{"formula": "Ruddlesden-Popper Ba2PbO4", "sg": "I4/mmm", "observed": "volume 17.53 Å³/atom (diffraction)", "xc": "PBE", "volume per atom [A^3/atom]": 18.9}
{"formula": "LuYSi2O7", "sg": "C2, #5", "case": "+1% uniaxial strain parallel to [001]", "xc": "MACE-MPA-0+D3(BJ) (machine-learned potential)", "volume per atom [A^3/atom]": 12.9}
{"formula": "In4NPAs2", "sg": "Pm, #6", "case": "Pm-type order, 62% pairs of dissimilar atoms", "xc": "PBE", "volume per atom [A^3/atom]": 24.9}
{"formula": "H2CdO2", "sg": "P3m1, #156", "observed": "H2CdO2 (Cm): volume 9.85 Å³/atom (diffraction)", "xc": "LDA", "volume per atom [A^3/atom]": 9.7}
{"formula": "Gd2GeAs2", "sg": "Ibam, #72", "xc": "PBE+U", "volume per atom [A^3/atom]": 26.6}
{"formula": "Al2InGaO6", "sg": "R3", "case": "at 6 GPa", "xc": "PBEsol", "volume per atom [A^3/atom]": 9.6}
{"formula": "Sc4Al3N7", "sg": "R-3m", "case": "R-3m order with 43% unlike pairs", "xc": "r²SCAN", "volume per atom [A^3/atom]": 10.1}
{"formula": "FeKSSe", "sg": "Cc, #9", "case": "(001)-plane biaxial strain: +1.2%", "xc": "MACE-MPA-0 (machine-learned potential)", "remark": "not the ground state", "volume per atom [A^3/atom]": 25.7}
{"formula": "Zn5V4", "sg": "I4/mmm, #139", "observed": "volume 14.22 Å³/atom (diffraction)", "xc": "MACE-MPA-0 (machine-learned potential)", "volume per atom [A^3/atom]": 13.9}
{"formula": "MnGeS3", "sg": "R3, #146", "xc": "PBE", "remark": "not the ground state", "volume per atom [A^3/atom]": 17.8}
{"formula": "Cd2SeTe", "sg": "P-4m2, #115", "xc": "PBE+D3(BJ)", "volume per atom [A^3/atom]": 31.8}
{"formula": "MnCl2", "sg": "C2/m, #12", "xc": "optB88-vdW", "volume per atom [A^3/atom]": 22.5}
{"formula": "Ga6Al2Te3Se3S2", "sg": "Pm, #6", "xc": "r2SCAN+D3(BJ)", "volume per atom [A^3/atom]": 26.0}
{"formula": "Ta2LaCaO6", "sg": "Fm-3m, #225", "xc": "r²SCAN", "volume per atom [A^3/atom]": 13.0}
{"formula": "GeSiN2O", "sg": "P21, #4", "case": "(001)-plane biaxial strain: -1.2%", "xc": "PET-OMat-S (machine-learned potential)", "volume per atom [A^3/atom]": 12.9}
{"formula": "In2BaSi2O8", "sg": "P-3, #147", "xc": "SevenNet-l3i5 (machine-learned potential)", "volume per atom [A^3/atom]": 17.5}
{"formula": "BiSnSbS4", "sg": "R3m, #160", "xc": "LDA", "volume per atom [A^3/atom]": 23.6}
{"formula": "MgGeN2", "sg": "P3m1, #156", "xc": "PBE", "volume per atom [A^3/atom]": 12.4}
{"formula": "PHF2", "sg": "P212121, #19", "case": "(001)-plane biaxial strain: -1.5%", "xc": "r2SCAN+D3(BJ)", "volume per atom [A^3/atom]": 11.9}
{"formula": "SnMgO2", "sg": "Imma, #74", "case": "at a pressure of 2 GPa", "xc": "rev-vdW-DF2", "volume per atom [A^3/atom]": 16.4}
{"formula": "BaMgPt6O8", "sg": "Pm-3", "xc": "LDA", "volume per atom [A^3/atom]": 11.9}
{"formula": "AlGaP2", "sg": "P-4m2, #115", "case": "(110)-plane biaxial strain: -1.2%", "xc": "rSCAN", "volume per atom [A^3/atom]": 20.2}
{"formula": "Na6PBi", "sg": "R-3m", "case": "+3.6% biaxial strain in the (0001) plane", "xc": "SevenNet-0 (machine-learned potential)", "volume per atom [A^3/atom]": 26.9}
{"formula": "GaAlO3", "sg": "Cm", "xc": "PBE", "volume per atom [A^3/atom]": 10.4}